Computed values

cesium tantalum tin arsenide (Cs3TaSnAs4) (No. 21)
functional: r²SCAN
mean atomic volume: 40.7 Å3/atom

antimony trisulfide (No. 40)
functional: r²SCAN+rVV10
magnetic moment per atom: 0.00 Bohr magnetons per atom

thallium calcium bromide (No. 63)
functional: DD-RSH-CAM with spin-orbit coupling
calculated DD-RSH-CAM E_g(min. direct) − E_g(fundamental): 0.19 eV

cotunnite-type tantalum oxynitride
functional: r²SCAN
rigidity modulus: 85 GPa
Young modulus: 233 GPa

francium lithium magnesium iodide (FrLiMgI4) (No. 125)
functional: HSE
calculated bandgap energy: 4.82 eV

Eu-Pb compound Eu3Pb (No. 221)
functional: r²SCAN
B_0: 28 GPa

Bi2ThO3F4 (No. 194)
functional: r²SCAN
magnetic moment per atom: 0.00 Bohr magnetons per atom

Zn3VSiN5 (No. 4)
functional: r²SCAN
formation energy per atom: -0.70 eV per atom

sodium lithium phosphide (NaLi2P) (No. 194)
functional: r²SCAN
theoretical density: 1.57 g/cm³
energy relative to the most stable decomposition products: 98 meV per atom
cohesive energy per atom: 2.50 eV per atom

thallium(I) selenide (No. 164)
functional: vdW-DF-cx
theoretical density: 8.65 g/cm³
energy relative to the most stable decomposition products: 14 meV per atom
electronic DOS g(E_F): 0.05 per eV per atom
expt.: Tl2Se (phase not stated): density 9.05 g/cm³ (298 K)

magnesium rhodium phosphide (MgRh6P4) (No. 187)
functional: GGA-PBE
mean atomic volume: 14.0 Å3/atom
expt.: volume 13.69 Å³/atom (diffraction)

NaAu2P (P4/nmm)
functional: HSEsol
mean atomic volume: 20.9 Å3/atom